Computed values

Compound & Symmetry & System & Method & Remark & Volume per atom [Å^3/atom] & experiment \\
\hline
monoclinic Mo$_3$Ru$_3$Al$_5$ & Cm & -2.4% biaxial strain in the (001) plane & LDA & - & 14 & - \\
L10 FePt & P4/mmm & -0.5% biaxial strain in the (001) plane & r2SCAN & - & 14 & unstrained FePt (P4/mmm): volume 13.70 Å³/atom (diffraction) \\
CsCl-type RuGa & - & - & r2SCAN & - & 14 & volume 13.64 Å³/atom (diffraction) \\
Sb2AlAs3 & P3m1 & - & PBE+D3 & doubtful: it relaxed to a cell whose proportions differ from the given one's by over 8% & 30 & - \\
Si & C2/m & +2.4% uniaxial strain along [100] & Tersoff (force field) & - & 21 & unstrained Si (Fd-3m): volume 20.02 Å³/atom (diffraction) \\
orthorhombic AlB$_3$N$_4$ & Imm2 & at 0.5 GPa & PBE+D3(BJ) & - & 10 & - \\
MgCr2O4 & Cmc21 & +1% uniaxial strain along [001] & CHGNet 0.3.0 (machine-learned potential) & - & 10 & unstrained MgCr2O4 (Fd-3m): volume 10.32 Å³/atom (293 K, diffraction) \\
layered perovskite Sr$_2$MoO$_4$ & - & - & PBEsol & - & 14 & - \\
trigonal Al$_3$NPAs & P3m1 & +1.5% uniaxial strain along [0001] & MACE-MPA-0 (machine-learned potential) & - & 18 & - \\
monoclinic CdMnSeTe & Cm & -1% biaxial strain in the (001) plane & PBEsol & - & 29 & - \\
orthorhombic In$_2$SeS & Pmn2$_1$ & -0.8% biaxial strain in the (001) plane & PBE & - & 27 & - \\
CuAlCr4S8 & F-43m & at 8 GPa & PBE & - & 16 & - \\
zinc-blende MgSe & F-43m & - & PBEsol & - & 26 & - \\
orthorhombic Ta$_2$VMoS$_8$ & Pmm2 & - & PBE+D3(BJ) & - & 18 & - \\
Pb4SeTe3 & P3m1 & - & PBE & - & 42 & - \\
tetragonal HfZrS$_4$ & I-4m2 & - & PBE & - & 24 & - \\
rhombohedral SnNaTeSe & R3m & at 8 GPa & PBE & - & 25 & - \\
Ga3Al2N2As3 & R3m & - & MACE-MPA-0 (machine-learned potential) & - & 18 & - \\
cubic BaSrYTaO$_6$ & F-43m & - & SevenNet-l3i5 (machine-learned potential) & - & 15 & - \\
rock-salt HfC & - & - & optB88-vdW & - & 13 & - \\
tetragonal PbSi$_9$ & I-4m2 & - & PBEsol & - & 22 & - \\
rhombohedral MgZnO$_2$ & R-3m & - & PET-OMAD-S (machine-learned potential) & - & 10 & - \\
trigonal MgCdZn$_2$O$_4$ & P3m1 & +1.5% uniaxial strain along [11-20] & SevenNet-0+D3(BJ) (machine-learned potential) & - & 13 & - \\
hexagonal MoVS$_4$ & P-6m2 & +1% biaxial strain in the (0001) plane & PBE+D3(BJ) & - & 17 & - \\